When tetragonal Ba$_{4}$Hf$_{3}$O$_{10}$ (I4/mmm) is calculated with DFT (r2SCAN), the V/N is 15.5 Å³ per atom. We ran DFT (r2SCAN) on VFeB6 (P63/mmc) and found that its magnetic moment per atom is 0.00 Bohr magnetons per atom. When the orthorhombic Rb$_{5}$CoSe$_{4}$(1 3 1) surface (Cmc2$_{1}$) is calculated with r2SCAN+rVV10 (remark: may be polar), the surface energy per unit area is 0.29 J/m². When Y6PtTe5 (P-3m1) is calculated with r2SCAN+D4, the bulk modulus B$_{0}$ is 64 GPa. When RhZnSb (R-3m) is calculated with r2SCAN+rVV10, the V/N is 18.1 Å³ per atom. We ran DFT (r2SCAN) on 4H-ZnS (P6$_{3}$mc) and found that its V/N is 19.6 Å³ per atom. As measured, it has a volume of 19.81 Å³/atom (4-layer polytype, diffraction). We ran DFT (PBEsol) on rhombohedral Ni$_{2}$ZnGaGe$_{2}$ (R3m) and found that its shear modulus G is 36 GPa and its Young's modulus E is 98 GPa. When rhombohedral ordered GaTe$_{0.5}$Se$_{0.5}$ (R3m) (scheme: MBD-FI, parts: layers) is calculated with HSE06 without dispersion (on r2SCAN+D3's structures), the exfoliation energy E$_{exf}$ at the HSE06 level with no vdW term is -1.2 meV/Å². When rhombohedral Tl$_{3}$HgRu$_{4}$O$_{14}$ (R$\bar{3}$m) is calculated with DFT (r2SCAN), the shear modulus G is 82 GPa and the Young's modulus E is 211 GPa. We ran DFT (r2SCAN) on hexagonal ScRh$_{3}$Ge$_{2}$ (P6$_{3}$/mmc) and found that its mass per unit volume is 9.12 g/cm3, its energy above the convex hull of competing phases is 9 meV/atom, its energy of cohesion is 5.52 eV/atom and its DOS at the Fermi level is 0.32 per eV per atom. When monoclinic ReCo$_{2}$Ni$_{2}$ (C2/m) is calculated with DFT (r2SCAN), the mass per unit volume is 12.39 g/cm3, the energy above the convex hull of competing phases is 121 meV/atom, the energy of cohesion is 5.19 eV/atom and the DOS at the Fermi level is 0.64 per eV per atom. We ran hybrid DFT (HSE06) on orthorhombic Fe$_{2}$O$_{3}$ (Pnnm) and found that its energy above the convex hull of competing phases is 79 meV/atom. We ran DFT (r2SCAN) on L12 YPt3 (Pm-3m) and found that its ΔE$_{f}$ is -1.06 eV/atom. Experiment gives YPt3 (Pm-3m) a formation enthalpy of -347.6 kJ/mol (direct synthesis calorimetry). When monoclinic Gd$_{2}$O$_{2}$(SeO$_{4}$) (C2/c) is calculated with HSE06, on the structure from r2SCAN, of the electrons alone, at long wavelengths, the RI is 1.937 and the birefringence magnitude is 0.067. When Si4N5 (C2/m) is calculated with DFT (r2SCAN), the calculated minimum direct band gap is 3.79 eV. We ran DFT (r2SCAN) on trigonal Mg$_{2}$Ti$_{5}$N$_{4}$ (P$\bar{3}$m1) and found that its V/N is 12.3 Å³ per atom. We ran BEEF-vdW, on RPBE's structures on a (1 1 0)-oriented surface of gupeiite (Fe$_{3}$Si) (slab: large) and found that its BEEF-vdW nitrogen adsorption energy E$_{ads}$ is -0.78 eV, its BEEF-vdW oxygen adsorption energy E$_{ads}$ is -0.83 eV and its ΔE_N* − ΔE_O* from BEEF-vdW is 0.05 eV. We ran HSE06+D3 on rhombohedral MgHfO$_{3}$ (R$\bar{3}$) and found that its magnetic moment per atom is 0.00 Bohr magnetons per atom. We ran DFT (r2SCAN) on cubic Cs$_{6}$W$_{2}$O$_{9}$ (Fm$\bar{3}$m) and found that its bulk modulus B$_{0}$ is 23 GPa. When tetragonal Ti$_{5}$ZnSb$_{2}$ (I4/mcm) is calculated with r2SCAN+rVV10, the bulk modulus B$_{0}$ is 129 GPa. We ran r2SCAN+rVV10 on the rhombohedral Ba$_{3}$MgCdSb$_{2}$Te$_{2}$(10$\bar{1}$4) surface (R3m) and found that its surface energy per unit area is 0.56 J/m². When the (100) surface of KBa12Ir4 (Im-3) is calculated with r2SCAN+rVV10, the surface energy per unit area is 0.36 J/m². When hexagonal Nb$_{5}$N$_{6}$ (P6$_{3}$/mcm) is calculated with DFT (r2SCAN), the magnetic moment per atom is 0.00 Bohr magnetons per atom. When tetragonal MgScHf$_{2}$N$_{4}$ (I$\bar{4}$m2) is calculated with DFT (r2SCAN), the mass per unit volume is 8.90 g/cm3, the energy above the convex hull of competing phases is 4 meV/atom, the energy of cohesion is 6.60 eV/atom and the DOS at the Fermi level is 0.15 per eV per atom.